Task: estimate the HSE06 hybrid DFT result for an ultrathin sheet of zirconia.
Answer: computed direct band gap 6.437 eV

Q: What does HSE06 hybrid DFT give for orthorhombic Sn4S3Se in No. 25?
A: The computed direct band gap is 0.993 eV.
Experiment gives SnS0.75Se0.25 (alloy, orthorhombic, Pnma) a smallest direct gap of 1.2 eV (film, UV-Vis transmission).

Q: What does PBEsol+D3(BJ) give for triclinic HgGaBr4 in No. 2 (+4.5% biaxial strain parallel to (001), zero out-of-plane strain)?
A: The computed direct band gap is 2.471 eV.

Q: What does HSE06 hybrid DFT give for tetragonal carbon dioxide in No. 136?
A: The computed direct band gap is 2.473 eV.

Task: estimate the mTASK result for orthorhombic SiCl3At in No. 31 (lattice fixed to that of SiBr3At).
Answer: computed direct band gap 5.804 eV

Task: estimate the GAM result for Sc2Te3 in Fddd (+1.2% shear strain between [100] and [001]).
Answer: computed direct band gap 0.275 eV

Task: estimate the DD-RSH-CAM result for monoclinic H8NC3Cl in No. 14 (uniaxially strained by +2.4% along [010], zero transverse strain).
Answer: computed direct band gap 9.467 eV

Q: What does PBE0-1/3 give for Al7P4As3 in R3m?
A: The computed direct band gap is 4.159 eV.

Task: estimate the HSE06+D3(BJ) result for monoclinic Hf2Ti2SnS10 in No. 12 (+2.4% biaxial strain parallel to (100)).
Answer: computed direct band gap 1.570 eV

Q: What does B3PW91 give for alpha-cristobalite germanium dioxide (-2.4% axial strain in the [110] direction)?
A: The computed direct band gap is 5.574 eV.
Experimentally, unstrained GeO2 (rutile, P42/mnm) has a band gap of 4.6 eV.

Task: estimate the GW (G0W0 from r²SCAN) result for γ-lead tetragermanate (+3.6% axial strain in the [100] direction) (remark: doubtful: the k-points may have missed a band edge, or a crossing of bands).
Answer: computed direct band gap 5.601 eV

Task: estimate the QSGW result for CsMg3ZnPAs2 in Pmm2 (-1.5% biaxial strain in the (010) plane).
Answer: computed direct band gap 1.948 eV and median photon energy hν for optical transitions 5.167 eV

Q: What does M06-SX give for trigonal Cd2Be4Se3Te3 in No. 156?
A: The computed direct band gap is 1.450 eV.

Q: What does evGW@r²SCAN give for tetragonal Rb2SBr4 in No. 139 (shear strain of +1.5% between the [100] and [001] directions)?
A: The computed direct band gap is 5.185 eV.

Task: estimate the HSE06 hybrid DFT result for orthorhombic copper zinc silicon selenide (+2% biaxial strain parallel to (010)).
Answer: computed direct band gap 1.588 eV, E_strain 6.096 meV/atom and mean in-plane stress (negative in compression) 2.319 GPa
In experiments on unstrained Cu2ZnSiSe4 (wurtz-stannite, Pmn21), the smallest direct gap is 2.35 eV (300 K).

Q: What does evGW@r²SCAN give for rhombohedral nitrogen in No. 167?
A: The computed direct band gap is 15.15 eV.
Experimentally, N2 (Pa-3) has an optical gap of 8.5 eV (film, 6 K, VUV absorption).